DFT results

Crystal	Symmetry	System	Method	Volume [Å³ per atom]	measured
Cu0.25Ag1.75ZnSiS4	Pc	chemically disordered alloy	DFT-r2SCAN	20.4	-
Cd0.938Pb0.062S	P63mc	random alloy	r2SCAN+rVV10	25.5	-
CaRh0.25Sn0.75O3	Pnma	chemically disordered alloy	DFT-r2SCAN	12.1	-
CaAl2O4	P63	-	DFT-r2SCAN	12.8	CaAl2O4 (P21/c): volume 12.73 Å³/atom (diffraction)
Ta2VC2	C2/m	-	DFT-r2SCAN	12.0	-
Co2As	Amm2	-	DFT-r2SCAN	12.1	Co2As (P-62m): volume 12.40 Å³/atom (diffraction)
LaIr3	R-3m	-	DFT-r2SCAN	18.5	-
zinc-blende aluminum monophosphide	F-43m	-	DFT-r2SCAN	20.6	-
Ca2AuN	Cmcm	-	DFT-r2SCAN	19.7	volume 19.89 Å³/atom (diffraction)
Pt5CdAs	P4/mmm	-	DFT-r2SCAN	16.4	-
ScInTe2	R3m	-	r2SCAN+rVV10	30.4	-
AgCuHgSiS4	I-4	-	DFT-r2SCAN	20.7	-
Mg0.75Ni0.25MoO4	P2/c	chemically disordered alloy	r2SCAN+U	10.8	-
tetragonal cobalt monoselenide	-	-	r2SCAN+rVV10	18.4	CoSe (P63/mmc): volume 15.12 Å³/atom (diffraction)
Rh0.508Al0.492	Fm-3m	chemically disordered alloy	DFT-r2SCAN	14.1	-
YAsS	Pnma	-	DFT-r2SCAN	20.8	-